DFT results

Calculations on In2GaBN4 in R3m with HSE06 yield a calculated electronic band gap of 1.46 eV.
Calculations on Co2FeAl in Fm-3m with PET-OMat-S (machine-learned potential) yield a formation energy of -0.36 eV per atom. In the lab, Co2FeAl (alloy, Pm-3m) shows a formation enthalpy of -90 kJ/mol (298 K, high-temperature direct synthesis calorimetry).
With optB86b-vdW, we obtain for Cu2CoAl2 in I4/mmm a magnetization M of 0.21 Bohr magnetons per atom.
Calculations on potassium hexafluorouranate(IV) in P6̄2m, hexagonal with r²SCAN (remark: doubtful; without LO-TO splitting) yield a maximum zone-center phonon frequency (no LO-TO splitting) of 455 cm-1.
With HSE06, we obtain for monoclinic Y$_5$Rh$_2$O$_{12}$ in C2/m a max. atomic spin moment m$_s$ of 0.822 μB.
Calculations on C6H3Cl3 in C2/c with r²SCAN+rVV10 yield a CBM effective mass of 3.33 mₑ.
With rev-vdW-DF2, we obtain for monoclinic Hf$_3$TiS$_2$Se$_6$ in C2/m a V/N of 23.4 A^3/atom.
With GGA-PBEsol, we obtain for orthorhombic Co$_3$Ni$_5$ in Pmm2 a formation energy of 0.00 eV per atom.
With RPA@r²SCAN, we obtain for CuAu-ordered copper gallium sulfide a formation energy of -0.80 eV per atom.
Calculations on monoclinic Ta$_4$InGa in C2/m (-1% biaxial strain parallel to (001)) with r²SCAN yield a cell length a of 9.567 Å, a b-axis lattice constant of 3.381 Å, a cell parameter along the c axis of 7.123 Å, a ρ of 14.04 g/cm3, a mean nearest-neighbour distance of 2.824 Å and a minimum first-shell coordination distance d$_{min}$ of In of 2.922 Å.
With PET-OMat-S (machine-learned potential), we obtain for orthorhombic Y$_2$ScZn$_6$Al$_6$ in Fmmm a formation energy of -0.36 eV per atom.
Calculations on Ir2Ga5 in C2/c (-2% uniaxial strain along [010]) with PET-MAD-S 1.6 (machine-learned potential) yield a V/N of 16.2 A^3/atom.
With GGA-PBEsol, we obtain for monoclinic HfZr$_2$CrC$_4$ in C2/m (remark: without LO-TO splitting) a maximum zone-center phonon frequency (no LO-TO splitting) of 702 cm-1.
With GGA-PBEsol, we obtain for Y2S2Te in I4/mmm (remark: without LO-TO splitting) a maximum zone-center phonon frequency (no LO-TO splitting) of 339 cm-1.
Calculations on orthorhombic silver dicyanamide (AgC$_2$N$_3$) in Pnma (pressure: 6 GPa) with M06-HF yield a calculated smallest valence-to-conduction band gap at the same k-point of 10.57 eV.
Calculations on tetragonal Al$_3$B$_2$Sb$_5$ in I-4m2 with HSE06 yield a CBM effective mass of 0.28 mₑ.